Calculated properties

## TaNbAg2 (space group P4/mmm)
rev-vdW-DF2 results
computed band gap Eg: 0.00 eV

## fluorite CdF2 (space group #225), on the lattice of CaF2
HSE06@PBE results
computed band gap Eg: 5.05 eV
experiment: unstrained CdF2 (Fm-3m): band gap 8.0 eV (approximate)

## rock-salt LiF
HSE06@PBE results
computed band gap Eg: 11.43 eV
experiment: band gap 14.2 eV (single crystal, direct)

## wurtzite ZnSe
GW (G0W0@PBE) results
computed band gap Eg: 2.45 eV
experiment: band gap 2.83 eV (wurtzite, 300 K, direct)

## cubic K2SiF6
HSE06@PBE results
computed band gap Eg: 9.80 eV
experiment: optical gap 9.6 eV (powder, 7.3 K, exciton peak in synchrotron VUV luminescence excitation spectrum)

## wurtzite CdS (space group #186), +1% biaxial strain in the (0001) plane
MS2 results
computed band gap Eg: 1.51 eV
experiment: unstrained CdS (P63mc): band gap 2.5 eV

## berndtite (SnS2) (space group #164), -2% biaxial strain in the (0001) plane
LDA (VWN) results
computed band gap Eg: 1.17 eV
experiment: unstrained SnS2 (CdI2 type, berndtite, P-3m1): band gap 2.2 eV

## monoclinic PtCuAl2 (space group #10)
GGA-PBE results
computed band gap Eg: 0.00 eV